Computed values

Calculations on a sheet of Sb2S3 (space group C2/m) (2 layers) with PET-OMat-S+D3(BJ) (machine-learned potential) yield a cleavage energy of 0.3 J m⁻². Calculations on WTaO$_{4}$ (space group Cmmm) with PBE yield a formation energy of -2.2 eV/atom. Experimentally, unstrained Mn2SrAs2 (trigonal CaAl2Si2-type, P-3m1) has an ordered moment of 3.6 μB (for Mn, neutron diffraction). With rSCAN, we obtain for Mn$_{2}$SrAs$_{2}$ (space group P$\bar{3}$m1) (-1.6% biaxial strain in the (0001) plane, indexed on the ordered cell) a N(E) within ~0.4 eV of E$_{F}$ of 0.127 states/eV per atom and a maximum local spin moment of 4.025 μB. Calculations on a sheet of BiSb3TeSe5 with PBEsol yield an enthalpy of mixing from the two-dimensional end members BiSb$_{3}$Te$_{6}$ and BiSb$_{3}$Se$_{6}$ of the same structure type of 18.75 meV/atom. Calculations on Hg$_{2}$AsI (space group R3m) with MACE-MPA-0 (machine-learned potential) yield a cell volume per atom of 35 Å^3/atom. With LDA, we obtain for the W$_{2}$NbCN$_{2}$ (11$\bar{2}$0) surface (space group P$\bar{6}$m2) (5.8 Å thick) a vacuum work function of 4.7 eV. With PBE, we obtain for the (010) surface of Te2As2S (space group C2/m) (7.7 Å film) an ionization potential of 5.1 eV. With PBE, we obtain for Nb at the Mo position (NbMo) in a sheet of Mo$_{2}$ZrO$_{8}$ (dopant: Nb, 25%) (remark: doubtful) an ionization potential of 8.5 eV. Calculations on VNbBiTaLi$_{4}$O$_{12}$ (space group R3) with PW91 yield a harmonic mean of the directional hole effective masses of 1.946 m_e. Calculations on a 2D slab of Bi$_{3}$SbSe$_{3}$Te$_{3}$ with LDA yield an E$_{vac}$ − E$_{CBM}$ of 4.9 eV. Calculations on ordered Hf$_{0.5}$Zr$_{0.5}$GeO$_{4}$ (space group I$\bar{4}$) with r2SCAN yield a formation energy of -2.8 eV/atom. With PBE, we obtain for a neutral Al vacancy (VAl) in wurtzite AlN (Al-rich environment, 36 atoms per supercell) a defect formation enthalpy ΔH$_{f}$ of 9.1 eV. Calculations on the PbSn$_{2}$Si (010) surface (space group P2$_{1}$/m) (8.9 Å thick) with PET-MAD-S 1.6 (machine-learned potential) yield a surface energy of 0.7 J m⁻². With LDA, we obtain for the (11-20) surface of ZnGePAs (space group R3m) (7.8 Å film) an E$_{vac}$ − E$_{CBM}$ of 4.9 eV. Calculations on the InCuSeS (010) surface (space group Cc) (11.9 Å thick) with PBEsol yield a surface energy of 0.4 J m⁻². Calculations on the ordered In$_{0.25}$Ga$_{0.25}$Al$_{0.5}$Sb (010) surface (space group Cm) (8.8 Å thick) with PBEsol yield an E$_{vac}$ − E$_{CBM}$ of 4.1 eV. Calculations on SnInAg$_{6}$ (space group P4/mmm) with WC yield a N(E) within ~0.4 eV of E$_{F}$ of 0.308 states/eV per atom. Calculations on AlLiK$_{8}$P$_{4}$ (space group C2/m) with PET-OMat-S (machine-learned potential) yield a formation energy of -0.3 eV/atom. With PBE+D3(BJ), we obtain for the Zn$_{2}$CdSe$_{3}$ (11$\bar{2}$0) surface (space group P3m1) (8.3 Å thick) (remark: doubtful: it includes the strain energy of another functional's geometry) a surface energy of 0.5 J m⁻². With PBE, we obtain for Zn$_{2}$NiPd (space group Pmmm) a lowest optical phonon frequency at Γ (imaginary shown as negative) of 124.8 cm^-1. Calculations on Pb at the Ga position (PbGa) (site 1 of 2) in ordered Ga$_{0.5}$Al$_{0.5}$N (space group P3m1) (1 in every 8 substituted) with PBEsol yield a lattice parameter a of 3.179 Å, a lattice parameter c of 10.35 Å, an avg. dopant–NN distance (4 neighbors) of 2.210 Å and a volumetric strain based on volume per atom of 3.747 %. Experiment gives TiSrO3 (Pm-3m) a = 3.905 Å (cubic perovskite, bulk). With PBE, we obtain for cubic TiSrO$_{3}$ a lattice parameter a of 3.941 Å. With r2SCAN, we obtain for the (010) surface of ScAlN2 (space group Pna21) (6.8 Å film) a mean nearest-neighbour distance of 1.883 Å, a film thickness (nucleus to nucleus) of 5.232 Å and a separation of the closest pair of atoms of 1.798 Å. With PBE, we obtain for a neutral O vacancy (VO) (site 4 of 6) in Ti$_{2}$ZrPb$_{3}$O$_{9}$ (space group Pmm2) (30 atoms/cell) a mean radial displacement of the defect's first coordination shell (positive outward) of 0.118 Å and a maximum atomic displacement in the host lattice of 0.229 Å.